First-principles data

Compound & Symmetry & experiment & Method & Remark & Top optical phonon [cm⁻¹] \\
\hline
trigonal As1 Ga3 P1 Sb1 & P3m1 & - & GGA-PBEsol & without LO-TO splitting & 348 \\
orthorhombic Al1 Bi1 Ni1 Pd1 & Pmn2_1 & - & GGA-PBE & without LO-TO splitting & 279 \\
MgZnSe2 & R3m & - & GGA-PBEsol & without LO-TO splitting & 293 \\
ScInN2 & C2/m & - & SevenNet-l3i5 (machine-learned potential) & without LO-TO splitting & 554 \\
orthorhombic Mo3 W1 & Cmme & - & EAM (force field) & without LO-TO splitting & 283 \\
orthorhombic Hf1 Si4 Ti1 & Amm2 & - & PET-MAD-S 1.6 (machine-learned potential) & without LO-TO splitting & 459 \\
orthorhombic Ti1 W4 & Fmmm & - & EAM (force field) & without LO-TO splitting & 272 \\
hexagonal Au1 Cu1 Sn2 & P-6m2 & - & GGA-PBE & without LO-TO splitting & 213 \\
monoclinic Ga1 In4 Te5 & C2/m & - & MACE-MPA-0 (machine-learned potential) & without LO-TO splitting & 101 \\
orthorhombic Ba1 Bi1 Sr1 & Imm2 & - & GGA-PBEsol & without LO-TO splitting & 110 \\
NiAg2Cu3 & C2/m & - & EAM (force field) & without LO-TO splitting & 231 \\
monoclinic Co5 Pt1 & P2/m & - & PET-OMat-S (machine-learned potential) & without LO-TO splitting & 267 \\
HfTiN2 & P-6m2 & - & MACE-MPA-0 (machine-learned potential) & without LO-TO splitting & 597 \\
trigonal Cr1 Pt1 Te4 & P-3m1 & - & GGA-PBEsol & without LO-TO splitting & 224 \\
orthorhombic Pb3 S2 Se1 & Immm & - & PET-MAD-S 1.6 (machine-learned potential) & without LO-TO splitting & 200 \\
Y2Sc2InN5 & I4/mmm & - & PET-MAD-S 1.6 (machine-learned potential) & without LO-TO splitting & 634 \\
rhombohedral Cd1 Hg4 Te5 & R3m & Hg0.8Cd0.2Te (alloy, F-43m): highest zone-centre phonon 153.7 cm⁻¹ (film, 30 K, far-infrared reflectivity) & Stillinger-Weber (force field) & without LO-TO splitting & 198 \\
monoclinic Al1 Cu2 In1 O4 & C2/m & - & SevenNet-l3i5+D3(BJ) (machine-learned potential) & without LO-TO splitting & 718 \\
monoclinic As1 In3 P1 Sb1 & Cm & - & PET-OMAD-S (machine-learned potential) & without LO-TO splitting & 303 \\
HfZrH4 & C2/m & - & PET-MAD-S 1.6 (machine-learned potential) & doubtful: it relaxed to a cell whose proportions differ from the given one's by over 8%; without LO-TO splitting & 1309 \\
Cd2ZnTe3 & Cmc21 & - & MACE-MPA-0 (machine-learned potential) & without LO-TO splitting & 167 \\
rhombohedral In5 P4 Sb1 & R3m & - & GGA-PBEsol & without LO-TO splitting & 319 \\
Ti2NbN3 & Immm & - & MACE-MPA-0 (machine-learned potential) & without LO-TO splitting & 522 \\
Fe2PtPd & Pmmm & - & MACE-MPA-0 (machine-learned potential) & without LO-TO splitting & 203 \\
monoclinic Nb1 O4 Y1 & P2_1 & Nb1 O4 Y1 (M fergusonite (monoclinic), C2/c): highest zone-centre phonon 815 cm⁻¹ (powder, Raman-active modes only, Raman spectroscopy) & GGA-PBEsol & without LO-TO splitting & 752 \\
Bi2Sb2Se3Te3 & Pm & - & PET-MAD-S 1.6+D3(BJ) (machine-learned potential) & without LO-TO splitting & 184 \\
Sc2TiSiO7 & Cm & - & MACE-MPA-0 (machine-learned potential) & without LO-TO splitting & 924 \\
rhombohedral As1 Br1 Cd2 & R3m & - & PBE+D3(BJ) & without LO-TO splitting & 207 \\
trigonal Cu1 Pt1 Sn2 & P-3m1 & - & MACE-MPA-0 (machine-learned potential) & without LO-TO splitting & 198 \\
rhombohedral Al1 Ga4 Sb5 & R3m & - & PET-MAD-S 1.6 (machine-learned potential) & without LO-TO splitting & 319 \\
orthorhombic As1 Ga1 Ni2 & Pmn2_1 & - & PET-OMat-S (machine-learned potential) & without LO-TO splitting & 269 \\
rhombohedral C2 Ge3 Si3 Sn2 & R3m & - & DFT-LDA & without LO-TO splitting & 722 \\